## GeSi2N4 in Pm, #6
DFT (PBE) results
reciprocal of the direction-averaged inverse hole effective mass: 1.178 m0

## NbMo2ReS8 (niobium molybdenum rhenium sulfide) in P3m1, #156, -1.5% biaxial strain in the (0001) plane
rev-vdW-DF2 results
net magnetic moment μ: 0.01 μ_B/atom

## Pt7PdGeSi7 in Pm
DFT (r2SCAN) results
formation energy: -0.65 eV per atom

## PbZnSeTe in R3m, on the lattice of CdZnSeTe
DFT (LDA) results
calculated energy gap: 0.26 eV

## ScGaN2 (scandium gallium nitride) in C2/m, #12
DFT (PBEsol) results
⟨dNN⟩ (Ga site, 6-fold coordination): 2.169 Å

## Mg4SnZnO6 (magnesium tin zinc oxide) in P2/m, #10, at 6 GPa
PBEsol+D3(BJ) results
reciprocal of the direction-averaged inverse hole effective mass: 1.557 m0

## intermetallic Ti3NbCo8 in R3m, #160, +3% biaxial strain in the (11-20) plane
DFT (PBE) results
near-Fermi-level density of states (DOS, window half-width ≈ 0.4 eV): 1.525 states/eV per atom

## GaAlAsSb in P3m1
PBE+D3(BJ) results
lowest zone-centre optic mode frequency (negative when imaginary): 47.35 cm^-1

## titanium orthosilicate in Cmmm, #65
LDA+U results
lowest zone-centre optic mode frequency (negative when imaginary): 159.8 cm^-1

## intermetallic Mn7FeNi8 in Fmmm, #69
revPBE results
remark: doubtful: it includes the strain energy of another functional's geometry
formation energy: -0.07 eV per atom

## NaAsNBr in R3m, #160, on the lattice of NaAsNCl
DFT (PBEsol) results
conduction-band effective mass: 0.50 m0

## tin dioxide in P4_2/nmc, #137
SevenNet-l3i5 (machine-learned potential) results
atomic volume: 11.9 Å³/atom
experiment: SnO2 (P42/mnm): volume 11.97 Å³/atom (diffraction)

## B2NAs in P-4m2, #115
DFT (r2SCAN) results
atomic volume: 9.6 Å³/atom

## GaAlAs2 (gallium aluminum arsenide) in P3m1, #156
PBE+D3(BJ) results
remark: without LO-TO splitting
highest-frequency Γ mode without LO–TO splitting: 359 cm^-1

## RbKPtI6 (rubidium potassium platinum iodide) in F-43m, #216
DFT (PBE) results
calculated energy gap: 0.25 eV

## Si2GeO6 in C2
RPBE results
atomic volume: 13.7 Å³/atom

## TlTi5S8 (thallium titanium sulfide) in C2/m, #12
optB88-vdW results
near-Fermi-level density of states (DOS, window half-width ≈ 0.4 eV): 0.641 states/eV per atom

## Pb2SSe in R-3m, #166
PW91 results
calculated direct band gap: 0.464 eV
experiment: PbS0.5Se0.5 (alloy, Fm-3m): band gap 0.33 eV (300 K)

## V2Se5 (vanadium selenide) in I4/mmm, #139
MS2 results
calculated energy gap: 0.00 eV

## intermetallic Ni3Sn2Bi2 in C2/m, #12, +1.5% biaxial strain in the (001) plane, other dimensions held
PET-OMat-S (machine-learned potential) results
elastic strain energy: 4.789 meV atom⁻¹
avg. in-plane stress (+ = tension): 2.501 GPa

## B2 DyZn
DFT (PBE) results
net magnetic moment μ: 2.34 μ_B/atom

## Sc3GaO6 in R3
DFT (PBEsol) results
calculated energy gap: 4.19 eV

## SbB5N6 in P-6m2, #187
LAK results
remark: doubtful: it includes the strain energy of another functional's geometry
formation energy: 0.70 eV per atom

## Lu2Ge2O5 in P-3m1, #164
rVV10 results
crystallographic density Dx: 7.302 g cm⁻³
average nearest-neighbor distance: 2.292 Å
a-axis lattice constant: 3.433 Å
c-axis lattice parameter: 12.82 Å